## GaAuP₂S₆ (space group R3, rhombohedral)
r²SCAN results
total magnetic moment per atom: 0.00 μB/atom

## BaPtAs (space group P-6m2)
r2SCAN+rVV10 results
crystal density: 8.79 g cm⁻³
E_hull (compound itself excluded from the hull): 23 meV atom⁻¹
atomization energy per atom: 4.93 eV/atom
DOS at the Fermi level: 0.55 per eV per atom

## VCsN₂ (space group Fd3̄m, cubic)
r2SCAN+rVV10 results
crystal density: 4.94 g cm⁻³
E_hull (compound itself excluded from the hull): -200 meV atom⁻¹
atomization energy per atom: 4.85 eV/atom

## ScPtGe (space group P-6m2)
r²SCAN results
atomic volume: 17.3 Å^3/atom

## AlNi₃Ti₂ (space group P3̄m1, trigonal)
GGA-PBE results
total magnetic moment per atom: 0.00 μB/atom

## Li₇CuO₁₀ (space group C2/m, monoclinic)
GGA-PBE results
largest atomic magnetic moment: 0.34 μ_B
J_s: 0.00 T
abs(P(E_F)): 0.0 %
energy change from FM to the most stable non-FM ordering: 0.0 meV per magnetic atom

## CuTi₄LiAs₂ (space group I4/mcm, tetragonal)
r²SCAN results
theoretical energy gap: 0.00 eV

## FeAg₂IO₆ (space group R3̄, rhombohedral)
r2SCAN+rVV10 results
crystal density: 7.22 g cm⁻³
E_hull (compound itself excluded from the hull): 81 meV atom⁻¹
atomization energy per atom: 3.58 eV/atom

## MgCaTe₂ (space group P4̄2₁m, tetragonal)
r²SCAN results
atomic volume: 32.2 Å^3/atom

## TaAgS₂ (space group P6₃/mmc, hexagonal)
HSE results
theoretical energy gap: 0.09 eV

## TlBF₄ (space group I4₁/amd, tetragonal)
r2SCAN+rVV10 results
atomic volume: 14.5 Å^3/atom
expt.: TlBF4 (Pnma): volume = 16.17 Å³/atom (diffraction)

## Al₄Ni₂MgSc (space group Amm2, orthorhombic)
r²SCAN results
crystal density: 3.91 g cm⁻³
E_hull (compound itself excluded from the hull): 29 meV atom⁻¹
atomization energy per atom: 4.21 eV/atom
DOS at the Fermi level: 0.37 per eV per atom

## PdNaRb₂F₆ (space group I4/mmm, tetragonal)
r²SCAN results
heat of formation: -2.49 eV/atom

## Cs₃Ni₂As₃O₁₀ (space group P1, triclinic)
r2SCAN+U results
crystal density: 4.49 g cm⁻³
E_hull (compound itself excluded from the hull): 17 meV atom⁻¹

## AlSeBr (space group Pca21)
HSE06+D3 results
total magnetic moment per atom: 0.00 μB/atom

## AlCu₃Zr₂ (space group P6₃/mmc, hexagonal)
r²SCAN results
total magnetic moment per atom: 0.39 μB/atom